DFT results

[r2SCAN+rVV10] wurtz-stannite Li2CdSiS4: theoretical energy band gap = 3.24 eV; vs measured: band gap = 3.76 eV
[DFT (r2SCAN)] hexagonal CsKO2 (P-62m): magnetic moment = 0.00 μB per atom
[DFT (r2SCAN)] KInBr2 (P4/mmm): ΔHf = -1.35 eV atom⁻¹
[DFT (r2SCAN)] PdAs2 (Pa-3): density = 7.77 g cm⁻³, E_compound − E_competing phases = -103 meV atom⁻¹, cohesive energy of the solid = 3.63 eV atom⁻¹, total DOS at the Fermi energy = 0.15 per eV per atom; vs measured: density = 7.93 g/cm³ (pyrite, single crystal, calculated from the measured unit cell)
[DFT (r2SCAN)] rhombohedral Ca6Cu2Sn2Se9 (R-3m): theoretical min. direct gap = 1.60 eV
[DFT (r2SCAN)] CsRbFe4O8 (R3): ΔHf = -1.58 eV atom⁻¹
[r2SCAN+U] VO2(M1) (P2_1/c): density = 4.64 g cm⁻³; vs measured: density = 4.65 g/cm³ (monoclinic, X-ray density)
[DFT (r2SCAN)] tetragonal Cu2Mn2OTe2 (I4/mmm): magnetic moment = 0.00 μB per atom
[DFT (PBEsol)] Heusler MgNi2Sn: ΔHf = -0.29 eV atom⁻¹
[r2SCAN+rVV10] calcite-type FeBO3: density = 4.29 g cm⁻³, E_compound − E_competing phases = -3 meV atom⁻¹, cohesive energy of the solid = 6.12 eV atom⁻¹; vs measured: density = 4.28 g/cm³ (trigonal, 298 K, X-ray density)
[hybrid DFT (HSE06)] tetragonal BaBeSi2Te6 (I4/mcm): theoretical energy band gap = 1.51 eV
[DFT (r2SCAN)] La3Mn3Fe2O12 (P1): maximum magnetic moment on an individual atom = 4.08 Bohr magnetons, μ_0M_s = 0.61 T, min(E_non-FM) − EFM = -124 meV per magnetic atom